Computed values

formula	symmetry	case	method	remark	result	measured
Zr2CS MAX phase	-	neutral hydrogen interstitial defect (H_i), 32-atom cell, from the pure elements	PBEsol	-	formation energy 1.0 eV	-
Ga2In3PAs4	R3m	(11-20) surface plane, 6.3 Å film	PBE	-	ionisation energy 5.0 eV	-
Nb5TaAs3P3	C2	substitutional selenium impurity at the phosphorus site (SeP) (next to 6 Nb), 1 in 9	PBE	doubtful: it includes the strain energy of another functional's geometry	ΔE_sub 0.5 eV	-
α-quartz GeO2	P3221	(0001) surface plane, 9.5 Å film	PBE+D3(BJ)	-	theoretical minimum direct band gap 3.424 eV	bulk GeO2 (hexagonal, quartz type, P3121): band gap 6.6 eV
SnGeTe2	P4/mmm	-	r2SCAN	doubtful: it includes the strain energy of another functional's geometry	formation energy per atom -0.1 eV per atom	-
WCrN2 (tungsten chromium nitride)	I4mm	(110) surface plane, 7.8 Å film	PBE	doubtful	average nearest-neighbour interatomic distance 1.930 Å; distance between the top and bottom atomic planes of the slab 6.321 Å; min. internuclear distance 1.800 Å	-
Sc3GaN4	C2/m	-	LAK	-	theoretical energy band gap 1.2 eV	-
LiAgTaNbO6	R3	-	SevenNet-l3i5 (machine-learned potential)	-	ΘD (elastic) 331.6 K	-
Na2PdC2	P-3m1	B substituting for C, under -1.2% of biaxial strain in the (0001) plane (on the ordered crystal's own axes), 8.33% B	HSE06	doubtful	theoretical largest eigenvalue gap in the neighborhood of the Fermi level 0.542 eV	undoped Na2PdC2 (P-3m1): smallest direct gap 2.09 eV (powder, diffuse reflectance)
Zn3Ag intermetallic	Imm2	-	PET-MAD-S 1.6 (machine-learned potential)	doubtful: the cell and its end members may not have kept one structure	mixing enthalpy (reference states: Zn and Ag, both in space group P63/mmc) -50.10 meV/atom	-
Pt3Ni5Si8 (platinum nickel silicide)	Pm	substitutional manganese impurity at the nickel site (MnNi) (site 5 of 5), 1 in 10	LDA	doubtful: it includes the strain energy of another functional's geometry	ΔE_sub 0.1 eV	-
Bi3SbSe3Te3	P1	Ti substituting for Bi (site 1 of 3), 1 in 9	r²SCAN+D3(BJ)	-	ΔE_sub -1.4 eV	-
Fe3Co2Ni3 intermetallic	P-4m2	-	SevenNet-l3i5 (machine-learned potential)	-	shear modulus (VRH average) 82.36 GPa; Young's modulus E in the Hill approximation 217.2 GPa; C11 235.9 GPa; C12 178.0 GPa; C13 170.1 GPa; C33 298.3 GPa	-
ZrSSe	P3m1	-	PBE+D3(BJ)	-	mh* (harmonic average over directions) 0.358 m_e	-
Ga2O3 (gallium oxide)	-	(100) surface slab, about 12 Å thick, with Al for the outermost Ga	AM05	-	EA 4.4 eV	-
rock salt AlN	-	-	PBE	-	theoretical energy band gap 4.6 eV	AlN (wurtzite, P63mc): band gap 6.2 eV (298 K)
3R-MoSe2	R3m	isolated sheet, 3 layers	r²SCAN+rVV10	doubtful	ionisation energy 5.2 eV	-
CdI2-type H2ZnO2	-	isolated sheet, 4 layers	PBE+D3(BJ)	-	EA 1.5 eV	-
YRu2Si2	I4/mmm	(100) surface, 4.1 Å film	PBE	doubtful: it includes the strain energy of another functional's geometry	surface formation energy 2.2 J/m2	-
La2NP	R-3m	substitutional calcium impurity at the lanthanum site (CaLa), 1 in 14	WC	-	DOS within ~0.4 eV of EF 0.261 states/eV per atom	-
PtGe2 (platinum germanide)	Pnnm	(010) surface plane, 9.3 Å film	optB88-vdW	-	vacuum work function 4.6 eV	-
4H-GaSe	-	isolated sheet, 3 layers	HSE06@PBE	-	theoretical minimum direct band gap 2.139 eV	GaSe (P63mc): band gap 2.3 eV (film, 3 layers, 77 K, scanning tunnelling spectroscopy)
V2FePd intermetallic	P4/mmm	(110) surface plane, 3.8 Å film	PET-OMat-S (machine-learned potential)	-	surface formation energy 2.3 J/m2	-
K2NaCoF6 (potassium sodium cobalt fluoride)	F-43m	-	SevenNet-0 (machine-learned potential)	-	highest Γ-point phonon frequency of the simulation cell 450.3 cm^-1	-
InAlS3 (indium aluminum sulfide)	Cc	-	r2SCAN	-	average distance from Al to its 4 nearest neighbors 2.271 Å	-
LaPd5 intermetallic	P6/mmm	neutral antisite lanthanum on the palladium sublattice (LaPd) (6-fold site), 36-atom cell, La-rich	PBEsol	-	formation energy -1.3 eV	-
Na6HgSb (sodium mercury antimonide)	P-6m2	neutral oxygen interstitial defect (O_i), 24-atom cell, from the pure elements	PBEsol	-	formation energy -3.6 eV	-
Zn3HgS4 (zinc mercury sulfide)	P-43m	-	PBEsol	-	density ρ 5.273 g/cm^3; average nearest-neighbour interatomic distance 2.357 Å; cell length a 5.488 Å; average distance from Hg to its 4 nearest neighbors 2.512 Å; average distance from Zn to its 4 nearest neighbors 2.335 Å	-
TiZrBiNaO6	Cm	-	MACE-MPA-0 (machine-learned potential)	-	transverse sound velocity vt of the polycrystalline aggregate 2.312 km s⁻¹; ΘD (elastic) 299.6 K	-
Ge2BiSbS5	Cm	-	r2SCAN	-	average electron effective mass 0.27 m_e	-
TiZrSiGe	P21/m	(010) surface plane, 7.4 Å film	PBE	doubtful: it includes the strain energy of another functional's geometry	surface formation energy 1.6 J/m2	-
C11b NbSi2	I4/mmm	(001) surface plane, 16.3 Å film	PW91	-	DOS within ~0.2 eV of EF 0.326 states/eV per atom	-